Calculated properties

Formula  Space group  Case  Theory  Remark  Result  experiment
Cs2PdI6  I4/mmm  -  DFT-r2SCAN  -  lattice parameter a 9.123 Å; lattice constant c 9.217 Å; density ρ 4.907 g/cm3; nearest-neighbor distance averaged over all atoms 2.999 Å; shortest interatomic distance d_min 2.651 Å  a = 8.987, c = 9.24 Å (single crystal, single-crystal X-ray diffraction)
L11 PtCu  R-3m  -  DFT-PBE  -  lattice parameter a 2.738 Å; lattice constant c 12.88 Å  a = 2.7, c = 12.9 Å (L1_1 (rhombohedral, ordered))
GaSe  -  sheet  DFT-PBEsol  -  lattice parameter a 3.753 Å; nearest-neighbor distance averaged over all atoms 2.455 Å; vertical distance between the top and bottom atoms 4.810 Å; mean Se–neighbor distance (3 nearest neighbors) 2.469 Å  -
WMoSe2S2  P3m1  -  r²SCAN+rVV10  -  lattice parameter a 3.234 Å; lattice constant c 25.61 Å  -
RuCo  R-3m  -  DFT-PBEsol  not the ground state  lattice parameter a 2.581 Å; lattice constant c 12.38 Å; density ρ 11.16 g/cm3; nearest-neighbor distance averaged over all atoms 2.545 Å; shortest interatomic distance d_min 2.545 Å  -
Zr2Sn2S5Se3  Cm  chlorine-on-sulfur substitution (ClS) (site 2 of 3), 1 in 10  DFT-r2SCAN  -  lattice parameter a 13.16 Å; unit cell dimension b 7.596 Å; lattice constant c 7.424 Å; mean distance between the dopant and its 3 nearest neighbours 2.801 Å; relative change in volume per atom 1.594 %  -
Ti3Cu2Al  Pmmn  -  DFT (LDA)  -  lattice parameter a 2.813 Å; unit cell dimension b 8.350 Å; lattice constant c 7.192 Å; density ρ 5.853 g/cm3; nearest-neighbor distance averaged over all atoms 2.575 Å; shortest interatomic distance d_min 2.477 Å  -
Ga2Al2N3As  Cm  lead-on-gallium substitution (PbGa) (3-fold site), 25% Pb  DFT (LDA)  -  lattice parameter a 12.64 Å; unit cell dimension b 3.291 Å; lattice constant c 5.828 Å; mean distance between the dopant and its 3 nearest neighbours 2.351 Å; relative change in volume per atom 5.253 %  -
AgCdVO4  Pnma  magnesium-on-silver substitution (Mg(Ag)), 1 in 4  DFT-PBE  -  lattice parameter a 10.18 Å; unit cell dimension b 6.933 Å; lattice constant c 5.470 Å; mean distance between the dopant and its 4 nearest neighbours 2.070 Å; relative change in volume per atom -1.282 %  -
CsRbSb2O6  Fm-3m  tin-on-antimony substitution (SnSb), 12.5% Sn  DFT-PBEsol  -  lattice parameter a 8.195 Å; mean distance between the dopant and its 6 nearest neighbours 2.110 Å; relative change in volume per atom 0.689 %  -
Li2NbAsO6  R3  hafnium-on-niobium substitution (HfNb), 1 in 4  DFT-PBEsol  -  lattice parameter a 5.077 Å; lattice constant c 13.92 Å; mean distance between the dopant and its 6 nearest neighbours 2.070 Å; relative change in volume per atom 0.718 %  -
α-PtO2  P-3m1  -  r²SCAN+D3(BJ)  -  lattice parameter a 3.131 Å; lattice constant c 4.063 Å; density ρ 10.93 g/cm3; nearest-neighbor distance averaged over all atoms 2.034 Å; average interlayer spacing 4.063 Å  a = 3.08, c = 4.19 Å (hexagonal), density 10.2 g/cm³
Zr2MoWO10  Cm  N substituting for O (site 7 of 8), 10% N  DFT-PBEsol  -  lattice parameter a 7.733 Å; unit cell dimension b 7.583 Å; lattice constant c 7.191 Å; mean distance between the dopant and the closest atom 1.821 Å; relative change in volume per atom 1.407 %  -
Co2Pd  Immm  -  DFT-PBEsol  -  lattice parameter a 2.589 Å; unit cell dimension b 3.494 Å; lattice constant c 7.920 Å; density ρ 10.40 g/cm3; nearest-neighbor distance averaged over all atoms 2.486 Å; shortest interatomic distance d_min 2.454 Å  -
MgZn2O3  Pmm2  -  DFT-r2SCAN  -  lattice parameter a 3.232 Å; unit cell dimension b 9.681 Å; lattice constant c 4.525 Å  -
Tl2Ga2Se3Te  P3m1  magnesium-on-thallium substitution (MgTl) (next to 3 Te and 1 Tl), 25% Mg  PBE+D3(BJ)  -  lattice parameter a 3.951 Å; lattice constant c 16.36 Å; mean distance between the dopant and its 4 nearest neighbours 2.764 Å; relative change in volume per atom -3.129 %  -